In experiments on FePt3 (Pm-3m), the ordered moment is 3.3 μB (for Fe, in the phase with alternating ferromagnetic (110) sheets, on a bulk sample).
Q: What does DFT-PBE give for isoferroplatinum (FePt₃) (remark: not the ground state)?
A: The DOS within ~0.2 eV of EF is 1.107 states/eV per atom, the average Fermi velocity is 3.171 10⁵ m/s, the near-EF spin polarization is -36.29 %, the maximum site-projected spin moment is 3.259 μ_B, the directionally averaged bare plasma frequency is 5.687 eV and the bulk resistivity × MFP, directional mean is 8.113 10⁻¹⁶ Ω m².

Task: estimate the DFT-PBEsol result for Hf3ZrO8 (Amm2).
Answer: maximum first-shell bond length around zirconium 2.076 Å

Task: estimate the DFT-PBEsol result for YTaPt2 (Amm2).
Answer: atomic volume 18.7 Å^3/atom

Q: What does MACE-MPA-0 (machine-learned potential) give for hexagonal CaAg₅ (P6/mmm, No. 191)?
A: The ΔHf is -0.17 eV/atom.